{"formula": "Ti3AuAl2", "sg": "P4/mmm", "case": "neutral Ti-on-Au antisite, 24-atom cell", "xc": "GGA-PBEsol", "D(E) averaged from about 0.4 eV below to about 0.4 eV above EF [states/eV per atom]": 1.035}
{"formula": "Ru3Pt", "sg": "P6_3/mmc", "case": "Mn dopant on a Ru site (Mn_Ru), 5.56% Mn substitution", "xc": "GGA-PBEsol", "unit cell dimension a [Å]": 5.414, "c [Å]": 4.303, "mean dopant–neighbour distance over the 12 closest atoms [Å]": 2.672, "relative change in mean atomic volume [%]": -0.458}
{"formula": "TaRh", "sg": "Pmma", "case": "Ti substituting for Ta (site 1 of 2), 1 in 12", "xc": "r2SCAN+SOC", "D(E) averaged from about 0.4 eV below to about 0.4 eV above EF [states/eV per atom]": 0.815}
{"formula": "KMnO4", "sg": "Pnma", "case": "(001) surface, 3.7 Å film", "xc": "HISS", "calculated bandgap energy [eV]": 4.26}
{"formula": "TaNi2Te2", "sg": "Pnma", "case": "sheet, 2 layers", "xc": "DFT-LDA", "work function [eV]": 4.51}
{"formula": "titanium trisulphide", "sg": "P2_1/m", "case": "Li dopant on a S site (Li_S) (site 3 of 3), substituted fraction x = 1/24", "xc": "r2SCAN+rVV10", "unit cell dimension a [Å]": 4.983, "unit-cell edge length b [Å]": 3.384, "c [Å]": 9.298, "mean dopant–neighbour distance over the 4 closest atoms [Å]": 2.529, "relative change in mean atomic volume [%]": 2.055}
{"formula": "GeSSe", "sg": "Pccm", "xc": "DFT-LDA", "average electron effective mass [m_0]": 0.39}
{"formula": "ScRuCoP2(100)", "sg": "I-4m2", "case": "7.6 Å thick film", "xc": "HSE", "work function [eV]": 4.43}
{"formula": "Sc2In3GaN6", "sg": "C2/m", "xc": "r2SCAN+SOC", "average electron effective mass [m_0]": 0.12}
{"formula": "Ru5Rh2Al7", "sg": "P2/m", "case": "Sn substituting for Al (site 3 of 4), 1 in 14", "xc": "r²SCAN", "D(E) averaged from about 0.4 eV below to about 0.4 eV above EF [states/eV per atom]": 0.530}
{"formula": "Sr3PdCu", "case": "(010) film, about 8 Å thick (on the ordered crystal's own axes), with Na for the outermost Sr", "xc": "HSE", "calculated bandgap energy [eV]": 0.00}
{"formula": "L12 TaRh3", "xc": "MS-PBEl", "D(E) averaged from about 0.4 eV below to about 0.4 eV above EF [states/eV per atom]": 0.501}
{"formula": "MgSn2", "sg": "R32", "case": "Mn substituting for Mg, 1 in 8", "xc": "BEEF-vdW", "remark": "doubtful: it includes the strain energy of another functional's geometry", "substitutional energy [eV]": 0.91}
{"formula": "ScHfRhCo(110)", "sg": "F-43m", "case": "11.2 Å thick film", "xc": "HISS", "magnetic moment [Bohr magnetons per atom]": 0.14}
{"formula": "WRu2", "sg": "I4_1/amd", "xc": "MACE-MPA-0 (machine-learned potential)", "formation energy from the elements [eV atom⁻¹]": 0.00}
{"formula": "Hf5CuSb3", "sg": "P63/mcm", "case": "neutral Hf vacancy (7-fold site), 36-atom cell", "xc": "vdW-DF-cx", "D(E) averaged from about 0.4 eV below to about 0.4 eV above EF [states/eV per atom]": 0.590}
{"formula": "Ti6Mo2Al3Co", "sg": "Cmmm", "xc": "EAM (force field)", "incompressibility [GPa]": 100}
{"formula": "M-type gadolinium orthotantalate", "sg": "C2/c", "experimental value": "b = 11.07 Å (on the paper's own axes)", "xc": "GGA-PBEsol", "unit cell dimension a [Å]": 6.993, "unit-cell edge length b [Å]": 11.01, "c [Å]": 5.063}
{"formula": "Ag2Cu3(100)", "sg": "P4/mmm", "case": "6.9 Å thick film", "xc": "HISS", "remark": "doubtful: it includes the strain energy of another functional's geometry", "surface energy γ [J m-2]": 1.13}
{"formula": "BaPd2S4", "sg": "P2_1/m", "xc": "HSE", "calculated widest gap in the density of states around EF [eV]": 1.847, "calculated energy gap between occupied and unoccupied states [eV]": 1.847}
{"formula": "Zr3Ir2NiZnAl2", "sg": "Amm2", "xc": "BEEF-vdW", "calculated bandgap energy [eV]": 0.00}
{"formula": "PbZrO3", "sg": "Pbam", "case": "P substituting for O (site 5 of 5), 1 in 24", "xc": "mBEEF", "remark": "doubtful: it includes the strain energy of another functional's geometry", "substitutional energy [eV]": 5.72}
{"formula": "BaCoTaO5(010)", "sg": "C2/c", "case": "9.5 Å thick film", "xc": "r²SCAN", "largest local spin magnetic moment μ_spin [Bohr magnetons]": 3.056}
{"formula": "SnSSe", "sg": "C2/m", "xc": "SevenNet-l3i5+D3(BJ) (machine-learned potential)", "V/N [Å3/atom]": 24.5}
{"formula": "Co35Sb", "sg": "P-6m2", "xc": "PBEsol+DMFT", "largest long-lived d-shell local moment in the paramagnetic state [Bohr magnetons]": 0.755, "highest instantaneous on-site magnetic moment of the d electrons [Bohr magnetons]": 1.623}
{"formula": "ordered Ta0.25Nb0.75Ru3", "sg": "Im-3m", "xc": "revTPSS", "D(E) averaged from about 0.4 eV below to about 0.4 eV above EF [states/eV per atom]": 1.112}
{"formula": "Ga6As5Sb", "sg": "Pmm2", "case": "neutral native Ga interstitial (Ga_i), 24-atom supercell", "xc": "r²SCAN", "greatest distance moved by any host atom [Å]": 0.190}
{"formula": "V2MoIr", "sg": "Fm-3m", "xc": "OFR2", "D(E) averaged from about 0.4 eV below to about 0.4 eV above EF [states/eV per atom]": 1.141}
{"formula": "InGa2P3", "sg": "Pmn21", "case": "neutral Ga-on-P antisite (next to 4 Ga), 24-atom cell", "xc": "PBEsol+D3(BJ)", "remark": "doubtful: the moment doesn't fit the electron count, so bands are partly filled on this k-mesh", "calculated widest gap in the density of states around EF [eV]": 0.216, "calculated energy gap between occupied and unoccupied states [eV]": 0.000}
{"formula": "Ba2Sr7(0001)", "sg": "P-3m1", "case": "12.3 Å thick film", "xc": "WC", "remark": "doubtful: it includes the strain energy of another functional's geometry", "surface energy γ [J m-2]": 0.65}
{"formula": "CaGa4O7", "sg": "C2/c", "case": "C dopant on an O site (C_O) (site 2 of 4), 7.14% C substitution", "xc": "r²SCAN", "net μ_spin per cell [Bohr magnetons]": 2}
{"formula": "Pb4GeSe5(110)", "sg": "I4", "case": "13.4 Å thick film", "xc": "GGA-PBEsol", "E_vac − E_CBM [eV]": 3.59}